Calculated properties

HfS₄Sr₂ in Pbam by r2SCAN+rVV10 -> bulk modulus 60 GPa
Ba₂CaI₆ in P2₁/c by DFT-r2SCAN -> bulk modulus 16 GPa
Ni₄O₈Zn in R-3m by r2SCAN+U -> bulk modulus 126 GPa
Hf₃Te₂ in I4/mmm by r2SCAN+rVV10 -> bulk modulus 56 GPa
Fe₁₇Th₂ in R-3m by DFT-r2SCAN -> bulk modulus 139 GPa
KTe₂Y in R-3m by r2SCAN+rVV10 -> bulk modulus 32 GPa
Cs2Te5 in Cmcm by r2SCAN+rVV10 -> bulk modulus 17 GPa
HO₅RbSi₂ in C2/m by DFT-r2SCAN -> bulk modulus 32 GPa
BaO₅Sr₄ in C2/m by r2SCAN+U -> bulk modulus 88 GPa
HfMoN₂ in Pnma by DFT-r2SCAN -> bulk modulus 306 GPa
N₃OTi₃ in I-43m by DFT-r2SCAN -> bulk modulus 175 GPa
BiTe₂Tl in R-3m by r2SCAN+rVV10 -> bulk modulus 35 GPa
N₂PrTi in R-3m by DFT-r2SCAN -> bulk modulus 200 GPa
Bi₂ZnZr₆ in P-62m by DFT-r2SCAN -> bulk modulus 108 GPa
BBaF₂GaO₃ in P6₃/m by DFT-r2SCAN -> bulk modulus 78 GPa
Ga₂HgO₄ in Fd-3m by DFT-r2SCAN -> bulk modulus 176 GPa
half-Heusler AsIrZr in F-43m by DFT-r2SCAN -> bulk modulus 170 GPa
Ca₂IN in P6₃/mmc by DFT-r2SCAN -> bulk modulus 56 GPa
SnTi₃ in Pm-3m by DFT-PBEsol -> bulk modulus 123 GPa
tetragonal tungsten bronze Ba₃O₁₅Ta₅ by DFT-r2SCAN -> bulk modulus 188 GPa
B₂Dy₃Ir₇ in R-3m by DFT-r2SCAN -> bulk modulus 230 GPa
rock salt IK by r2SCAN+rVV10 -> bulk modulus 14 GPa [measured: bulk modulus 12.7 GPa (4.2 K)]
F₇LiO₅V₄ in P1 by r2SCAN+U -> bulk modulus 61 GPa
CuI₂O₆ in P2₁/m by r2SCAN+U+rVV10 -> bulk modulus 43 GPa
O₅Ti₂V in Cmcm by r2SCAN+U -> bulk modulus 191 GPa
Zr2Mn3Ni in P63/mmc by DFT-r2SCAN -> bulk modulus 108 GPa
PbRb₂Se₂ in P2₁/c by r2SCAN+rVV10 -> bulk modulus 13 GPa
pyrite-type O₂Pb in Pa-3 by r2SCAN+rVV10 -> bulk modulus 167 GPa [measured: O2Pb (rutile type, P42/mnm): bulk modulus 175 GPa]
huntite-type B₄Fe₃LaO₁₂ by r2SCAN+U -> bulk modulus 174 GPa
Y3PbC in Pm-3m by DFT-r2SCAN -> bulk modulus 83 GPa
B₂Cr₂Mg in I4/mmm, nonmagnetic calculation by DFT-r2SCAN -> bulk modulus 203 GPa
Ni₃Zr₂ in Fdd2 by DFT-r2SCAN -> bulk modulus 157 GPa